HfPt2Se5Te (P3m1, no. 156), biaxially strained by -0.8% in the (0001) plane
functional: HSE06+D3(BJ)
calculated direct gap Eg,dir: 1.278 eV

Ag2CuAsS4 (I-42m, no. 121)
functional: HSE
calculated direct gap Eg,dir: 1.289 eV

CsCu2BiCl6 (R-3, no. 148)
functional: RS-DDH
calculated direct gap Eg,dir: 4.659 eV

Cu2MgSiTe4 (I-4, no. 82)
functional: HSE
calculated direct gap Eg,dir: 1.670 eV

Sr2AlBiO6 (I4/m, no. 87)
functional: SCAN0
calculated direct gap Eg,dir: 3.608 eV

zinc-blende beryllium selenide (F-43m, no. 216), +1.5% shear, axes [001] and [110]
functional: HSE
calculated direct gap Eg,dir: 5.296 eV
measured: unstrained BeSe (zincblende, F-43m): smallest direct gap = 5.5 eV (direct gap at zone centre)

SrCdAsI (R-3m, no. 166)
functional: rVV10
calculated direct gap Eg,dir: 0.518 eV

Cd4S3Te (Cm, no. 8), uniaxially strained by -1.5% along [100], zero transverse strain
functional: HSE
calculated direct gap Eg,dir: 1.357 eV
energy relative to the unstrained structure: 1.531 meV per atom
longitudinal stress in uniaxial tension (+) or compression (−): -1.184 GPa

InYTe2 (R3m), on the lattice of InBiTe2
functional: mTASK
calculated direct gap Eg,dir: 2.303 eV

GaBP2 (R3m), +2% biaxial strain in the (0001) plane
functional: GW (G0W0 from r2SCAN)
calculated direct gap Eg,dir: 1.932 eV

MgTiIrAl (F-43m, no. 216)
functional: GGA-PBEsol
calculated direct gap Eg,dir: 1.295 eV

Sb2Se2Te (R-3m, no. 166), uniaxially strained by -3% along [0001]
functional: mTASK
calculated direct gap Eg,dir: 0.621 eV

wurtzite zinc sulfide
functional: M06-2X
calculated direct gap Eg,dir: 6.166 eV
measured: band gap = 3.91 eV (2H, 2 K, gap at Gamma)

Rb3AgBr2 (I4/mmm), on the lattice of Cs3AgBr2
functional: GGA-PBEsol
calculated direct gap Eg,dir: 1.831 eV

Sr2OI2 (Ibam, no. 72)
functional: GGA-PBEsol
calculated direct gap Eg,dir: 3.296 eV

La2Al2TeSe3 (Pm, no. 6), using the La2Ga2TeSe3 cell parameters
functional: TPSSh
calculated direct gap Eg,dir: 1.149 eV

CsICl6 (R-3m)
functional: DFT-LDA
calculated direct gap Eg,dir: 1.909 eV

KCaScF6 (P-6, no. 174)
functional: HSE
calculated direct gap Eg,dir: 8.548 eV

Zn2HfO4 (Imma, no. 74)
functional: HSE
calculated direct gap Eg,dir: 4.349 eV

Al4As3Sb (P3m1, no. 156)
functional: HSE
calculated direct gap Eg,dir: 1.315 eV

Cd2Hg3S3Se2 (Imm2, no. 44), biaxially strained by +1.2% in the (001) plane
functional: HSE12s
calculated direct gap Eg,dir: 0.832 eV
energy relative to the unstrained structure: 1.167 meV per atom
average in-plane stress (tensile positive): 0.573 GPa

scandium(III) selenide (Pnma, no. 62), ε_biax = +4.5% in the (001) plane, all other strains zero
functional: HSE
calculated direct gap Eg,dir: 1.238 eV
energy relative to the unstrained structure: 43.66 meV per atom
average in-plane stress (tensile positive): 6.310 GPa
measured: unstrained Sc2Se3 (Fddd): band gap = 2.13 eV

nitrogen (P63/mmc, no. 194)
functional: HSE06+D3
calculated direct gap Eg,dir: 9.334 eV
measured: N2 (Pa-3): optical gap = 8.5 eV (film, 6 K, VUV absorption)

AgBiSTe (R3m, no. 160), using the NaBiSTe cell parameters
functional: DSH
calculated direct gap Eg,dir: 1.399 eV